Simulation summary

ordered Mg0.5Cd0.5Se0.5Te0.5 (R3m), (11-20) surface, 4.4 Å thick film
functional: HISS+SOC
calculated direct band gap: 3.532 eV

ordered Ga0.5Al1.5NP (Cm), (010) surface, 5.2 Å thick film
functional: MS-PBEl
calculated direct band gap: 1.870 eV

molybdenum dichloride dioxide (MoO2Cl2) (Cc), two-dimensional crystal, thickness 1 layer
functional: HISS
calculated direct band gap: 3.822 eV

Ga4Se3S (C2/m), sheet, 2 layers
functional: HSE06+D3(BJ)
calculated direct band gap: 2.529 eV
directional harmonic mean hole mass ⟨1/mh*⟩⁻¹: 2.990 m_0

RbNa2AuO2 (Pnnm), (100) surface, 11.2 Å thick film
functional: TASK
remark: doubtful
calculated direct band gap: 2.447 eV

CsPbTlBr6 (P312)
functional: DFT-PBEsol
calculated direct band gap: 1.649 eV

Pb2GeBr6 (P-31m), sheet, 2 layers
functional: hybrid DFT (HSE06)
calculated direct band gap: 3.241 eV
directional harmonic mean hole mass ⟨1/mh*⟩⁻¹: 2.610 m_0

ordered Cd0.8Zn0.2S0.8Se0.2 (R3m), (11-20) surface, 4.1 Å thick film
functional: DFT (LDA)
calculated direct band gap: 2.125 eV

ordered Hg0.4Zn0.6S (Imm2), (100) surface, 3.9 Å thick film
functional: hybrid DFT (HSE06)
calculated direct band gap: 3.008 eV

KSnFI2 (P2_1/m), two-dimensional crystal, thickness 1 layer
functional: HSE06+D3
calculated direct band gap: 3.553 eV

tin selenide (SnSe) (P2_1/m)
functional: EV93
calculated direct band gap: 0.867 eV
experimental value: SnSe (orthorhombic layered, Pnma): smallest direct gap = 1.06 eV (single crystal, 300 K, spectroscopic ellipsometry)

FrAlPo2 (C2/c)
functional: hybrid DFT (HSE06)
calculated direct band gap: 2.191 eV

ordered Cd0.75Hg0.25S0.5Se0.5 (R3m), (11-20) surface, 10.5 Å thick film
functional: DFT-PBEsol
calculated direct band gap: 1.053 eV

fergusonite lutetium niobate (C2/c), (010) surface, 16.2 Å thick film
functional: rev-vdW-DF2
calculated direct band gap: 3.378 eV

A-type Y2O3 (P-3m1), (10-11) surface, 22.1 Å film
functional: hybrid DFT (HSE06)
calculated direct band gap: 1.389 eV
experimental value: bulk Y2O3 (Ia-3): band gap = 5.6 eV (approximate value)

CsAuF6 (R-3), (11-20) surface, 4.0 Å film
functional: DFT (r2SCAN)
calculated direct band gap: 2.921 eV

pyrite palladium pernitride (Pa-3), (001) surface, 7.3 Å thick film
functional: HISS
calculated direct band gap: 0.356 eV

Al2GeO5 (Cmcm), (001) surface, 4.7 Å thick film
functional: hybrid DFT (HSE06)
calculated direct band gap: 4.293 eV

Al3PAs2 (C2)
functional: hybrid DFT (HSE06)
calculated direct band gap: 2.114 eV

Fr2ScInCl6 (Fm-3m), (110) surface, 7.7 Å thick film
functional: DFT (r2SCAN)
calculated direct band gap: 3.845 eV

MgZn2O3 (Pmn21), (010) surface, 9.6 Å film
functional: DFT (r2SCAN)
calculated direct band gap: 1.875 eV
experimental value: MgZn2O3 (alloy, P63mc): band gap = 3.99 eV (film, optical transmission)

CaSb2O4 (C2/m)
functional: EV93
calculated direct band gap: 3.266 eV

Rb2Te5 (C2/m), (110) surface, 6.7 Å thick film
functional: sX-LDA
calculated direct band gap: 1.441 eV

ordered InP0.5As0.5 (Pca2_1), (100) surface, 10.9 Å thick film
functional: AM05
calculated direct band gap: 0.655 eV

HgZn3Te4 (Cm)
functional: DFT (r2SCAN)
calculated direct band gap: 1.006 eV

K2Na2ThO4 (C2/m), (001) surface, 21.3 Å film
functional: r2SCAN+D3(BJ)-ATM
calculated direct band gap: 2.096 eV

K2CaBr4 (C2/m), (100) surface, 6.1 Å thick film
functional: DFT (r2SCAN)
calculated direct band gap: 5.011 eV

SnSi6C (Cm), (010) surface, 7.3 Å thick film
functional: TM
remark: doubtful: the gap is so narrow that the bands may be crossed or inverted
calculated direct band gap: 0.272 eV

In2Po5 (C2/m)
functional: r2SCAN+D3(BJ)
calculated direct band gap: 0.753 eV

PbSnTe2, thin film exposing the (11-20) face, t_film ≈ 9 Å, surface ∥ parent {110}_cubic, outermost Te → Se
functional: DFT (r2SCAN)
calculated direct band gap: 0.963 eV

In2GaP2Sb (Cm), (010) surface, 6.3 Å thick film
functional: hybrid DFT (HSE06)
calculated direct band gap: 1.374 eV

ordered Cd0.8Zn0.2S, thin film exposing the (010) face, t_film ≈ 10 Å, surface ∥ parent {110}_cubic, outermost S → Se
functional: hybrid DFT (HSE06)
calculated direct band gap: 2.369 eV